BeCdSi2As4 in I-4, -0.75% axial strain in the [001] direction | HSE06 | lattice constant a: 5.604 Å | c: 10.84 Å | mass density: 4.654 g/cm³ | average nearest-neighbor distance: 2.355 Å | shortest Si nearest-neighbour distance: 2.353 Å | maximum first-shell bond length around silicon: 2.384 Å
Hf2GaN in R3m, at 10 GPa | r2SCAN | lattice constant a: 3.135 Å | c: 20.63 Å | mass density: 12.51 g/cm³ | average nearest-neighbor distance: 2.358 Å | shortest Hf nearest-neighbour distance: 2.194 Å | maximum first-shell bond length around hafnium: 2.225 Å
Nb3CuAu2Zn6 in Cmmm, -1.2% uniaxial strain along [010] | r2SCAN | lattice constant a: 4.037 Å | b-axis lattice constant: 11.91 Å | c: 7.610 Å | mass density: 10.24 g/cm³ | average nearest-neighbor distance: 2.684 Å | shortest Cu nearest-neighbour distance: 2.654 Å
SiC in Cmmm, at 3 GPa | r²SCAN+D3(BJ) | lattice constant a: 3.719 Å | b-axis lattice constant: 9.600 Å | c: 3.124 Å | mass density: 2.388 g/cm³ | average nearest-neighbor distance: 1.613 Å | shortest C nearest-neighbour distance: 1.367 Å; vs measured: SiC (4-layer polytype, P63mc) at ambient pressure: density 3.2 g/cm³ (ceramic, sintered, mixed 4H/6H, powder with 1.69 wt% O)
ordered Hf0.2Ti0.8S2 in C2/m, biaxially strained by -0.8% in the (001) plane | r²SCAN+rVV10 | lattice constant a: 21.16 Å | b-axis lattice constant: 3.436 Å | c: 8.383 Å | mass density: 3.870 g/cm³ | average nearest-neighbor distance: 2.425 Å | shortest S nearest-neighbour distance: 2.403 Å
TaW2CN2 in C2, at 5 GPa | r2SCAN | lattice constant a: 6.358 Å | b-axis lattice constant: 5.015 Å | c: 4.069 Å | mass density: 15.79 g/cm³ | average nearest-neighbor distance: 2.185 Å | mean distance between the tantalum site and the 6 closest atoms: 2.195 Å
LiO in C2/m, at 6 GPa | PBEsol | lattice constant a: 5.453 Å | b-axis lattice constant: 3.432 Å | c: 3.812 Å | mass density: 2.322 g/cm³ | average nearest-neighbor distance: 1.702 Å | shortest Li nearest-neighbour distance: 1.906 Å; vs measured: LiO (P63/mmc) at ambient pressure: density 2.297 g/cm³
MgHg2Zn3Te6 in P3m1, -2.4% uniaxial strain along [0001] | HSE06 | lattice constant a: 4.501 Å | c: 21.56 Å | mass density: 6.088 g/cm³ | average nearest-neighbor distance: 2.699 Å | shortest Hg nearest-neighbour distance: 2.789 Å | maximum first-shell bond length around mercury: 2.801 Å
Rb2ScGaBr6 in R-3 | r2SCAN | lattice constant a: 8.040 Å | c: 18.59 Å | mass density: 3.662 g/cm³ | average nearest-neighbor distance: 2.860 Å
half-Heusler LuNiSb in F-43m | r2SCAN | lattice constant a: 6.225 Å | mass density: 9.789 g/cm³ | average nearest-neighbor distance: 2.695 Å | mean bond length at the Lu site for 4-fold coordination: 2.695 Å; vs measured: a = 6.226 Å (295 K, powder X-ray diffraction)
Al2NP in P3m1, at 5 GPa | r2SCAN | lattice constant a: 3.415 Å | c: 5.697 Å | mass density: 2.855 g/cm³ | average nearest-neighbor distance: 2.001 Å | shortest Al nearest-neighbour distance: 1.877 Å | maximum first-shell bond length around aluminum: 2.028 Å
MgHfIrAl in F-43m | r2SCAN | lattice constant a: 6.388 Å | mass density: 10.76 g/cm³ | average nearest-neighbor distance: 2.766 Å
Na2TaBiO6 in R3 | r2SCAN | lattice constant a: 5.572 Å | c: 13.82 Å | mass density: 7.133 g/cm³ | average nearest-neighbor distance: 2.057 Å | shortest O nearest-neighbour distance: 1.964 Å | maximum first-shell bond length around oxygen: 2.334 Å
LaThN2I in P21/m, at 1 GPa | HSE06 | lattice constant a: 7.462 Å | b-axis lattice constant: 4.273 Å | c: 8.297 Å | mass density: 6.862 g/cm³ | average nearest-neighbor distance: 2.539 Å | shortest La nearest-neighbour distance: 2.385 Å
HfGe2 in Cmcm | r2SCAN | lattice constant a: 3.784 Å | b-axis lattice constant: 15.03 Å | c: 3.754 Å | mass density: 10.07 g/cm³ | average nearest-neighbor distance: 2.670 Å | shortest Hf nearest-neighbour distance: 2.759 Å; vs measured: a = 3.815, b = 15.004, c = 3.78 Å (diffraction, on the paper's own axes)
CdGa2O4 in P-42m | r2SCAN | lattice constant a: 4.336 Å | c: 5.230 Å | mass density: 5.333 g/cm³ | average nearest-neighbor distance: 1.902 Å; vs measured: CdGa2O4 (spinel, Fd-3m): density 6.62 g/cm³ (X-ray density)
In2AlGaP3As in Cm, biaxially strained by +0.5% in the (010) plane | r2SCAN | lattice constant a: 8.142 Å | b-axis lattice constant: 8.051 Å | c: 5.787 Å | mass density: 4.326 g/cm³ | average nearest-neighbor distance: 2.446 Å | shortest Al nearest-neighbour distance: 2.400 Å
YZrZn6 in P-6m2 | r2SCAN | lattice constant a: 6.029 Å | c: 4.330 Å | mass density: 6.974 g/cm³ | average nearest-neighbor distance: 2.733 Å
Nb2AlC in R-3m | r2SCAN | lattice constant a: 3.116 Å | c: 21.15 Å | mass density: 6.299 g/cm³ | average nearest-neighbor distance: 2.361 Å | shortest Nb nearest-neighbour distance: 2.174 Å | maximum first-shell bond length around niobium: 2.174 Å; vs measured: Nb2AlC (P63/mmc): density 6.5 g/cm³ (theoretical density from lattice parameters)
ZrMoSe3Te in P3m1, +1% biaxial strain in the (0001) plane | r²SCAN+rVV10 | lattice constant a: 3.552 Å | c: 13.38 Å | mass density: 6.268 g/cm³ | average nearest-neighbor distance: 2.655 Å | shortest Te nearest-neighbour distance: 2.896 Å | maximum first-shell bond length around tellurium: 2.896 Å
RbI in P63/mmc | HSE06 | lattice constant a: 5.141 Å | c: 9.027 Å | mass density: 3.413 g/cm³ | average nearest-neighbor distance: 3.729 Å | mean bond length at the I site for 6-fold coordination: 3.729 Å; vs measured: RbI (Fm-3m): density 3.5 g/cm³ (initial density of shock-compression sample)
WRuCoNi in Pmmm, biaxially strained by +2% in the (001) plane | r2SCAN | lattice constant a: 3.709 Å | b-axis lattice constant: 3.755 Å | c: 3.659 Å | mass density: 13.12 g/cm³ | average nearest-neighbor distance: 2.605 Å | shortest Ni nearest-neighbour distance: 2.605 Å
La2O2Se in I4/mmm, biaxially strained by +0.5% in the (001) plane | r2SCAN | lattice constant a: 4.040 Å | c: 12.72 Å | mass density: 6.218 g/cm³ | average nearest-neighbor distance: 2.585 Å | shortest Se nearest-neighbour distance: 3.458 Å | maximum first-shell bond length around selenium: 4.413 Å
Pd | r2SCAN | lattice constant a: 3.908 Å | mass density: 11.84 g/cm³ | average nearest-neighbor distance: 2.764 Å | shortest interatomic distance involving Pd: 2.764 Å; vs measured: a = 3.89 Å (fcc, 298 K), density 12.02 g/cm³ (cubic, 293 K)